According to PBE0@PBE, the ordered Ga0.75Al0.25As(11-20) surface in P3m1 (4.0 Å slab) has a theoretical energy gap of 3.27 eV. In the lab, Ga0.75Al0.25As (alloy, F-43m) shows a band gap of 1.81 eV (film, 300 K, direct, reflectivity).
According to DFT (PBEsol), Y2Co3Al in R-3m has a theoretical energy gap of 0.00 eV.
At the HSE06 hybrid DFT level, Cu2Ni3Sn2 in Cm shows a theoretical energy gap of 0.00 eV.
At the mBEEF level, the rubidium hexachlorotellurate(1 0 1) surface in I4/m (17.7 Å slab) shows a theoretical energy gap of 3.06 eV. When bulk Rb2TeCl6 (Fm-3m) is measured, the optical gap is 2.38 eV (300 K, diffuse reflectance).
According to DD-RSH-CAM, Ca2PdPtO6 in P312 has a theoretical energy gap of 4.60 eV.
At the HISS level, the (010) surface of HfCo6Ga5 in Cmmm (12.2 Å film) shows a theoretical energy gap of 0.00 eV.
According to HSE06 hybrid DFT, Cs2TiF4Cl2 in C2/m has a theoretical energy gap of 4.97 eV.
According to v2-sregTM, BaYbLuNiO5 in Imm2 (remark: 4f levels left out) has a theoretical energy gap of 0.91 eV.
At the HSE06 hybrid DFT level, Sc2PSbO8 in Cmmm shows a theoretical energy gap of 2.92 eV.
According to HSE06 hybrid DFT, Ca2MoO5 in C2 has a theoretical energy gap of 4.55 eV.
At the HSE06 hybrid DFT level, the Ti4Ta4W3(1 1 0) surface in C2/m (4.5 Å slab) shows a theoretical energy gap of 0.00 eV.
At the r2SCAN+SOC level, the CaMgPd(0 1 0) surface in Pnma (8.6 Å slab) shows a theoretical energy gap of 0.00 eV.
According to r2SCAN meta-GGA, Ca3MgS2O2 in Cmmm has a theoretical energy gap of 2.91 eV.
At the HSE06 hybrid DFT level, the (100) surface of Sc4TiN4 in I4/m (7.0 Å film) shows a theoretical energy gap of 0.00 eV.
At the DFT-LDA level, Sn6AsP2Se6 in C2/m shows a theoretical energy gap of 0.00 eV.
At the SOGGA11 level, Cu4Ni2InSn in Imma shows a theoretical energy gap of 0.00 eV.
According to WC, the (101) surface of Mg5Zr4 in I4/mmm (7.6 Å film) has a theoretical energy gap of 0.00 eV.
At the HSEsol level, the MgAgBi(1 1 0) surface in F-43m (11.7 Å slab) shows a theoretical energy gap of 0.00 eV.
According to HISS, the Ba2SeH2(10-11) surface in P-3m1 (10.4 Å slab) has a theoretical energy gap of 3.04 eV.
At the HSE06 hybrid DFT level, the (11-20) surface of Cu4Al3 in R3m (4.1 Å film) shows a theoretical energy gap of 0.00 eV. Experiment gives bulk Cu4Al3 (monoclinic) a band gap of 0 eV (metallic, no gap).
According to WC, a slab model of the (101) surface of Ag2In (≈8-Å-thick layer, film plane {610} in the underlying cubic frame, outermost In exchanged for Sn) has a theoretical energy gap of 0.00 eV.
According to DFT (PBEsol), the RbSnInCl6(11-20) surface in P312 (3.5 Å slab) has a theoretical energy gap of 2.97 eV.
At the HSEsol+SOC level, the (11-20) surface of BaSrIrGa in R3m (4.3 Å film) shows a theoretical energy gap of 0.00 eV.
According to HSE06 hybrid DFT, Mg3RhCu2 in P4/mmm has a theoretical energy gap of 0.00 eV.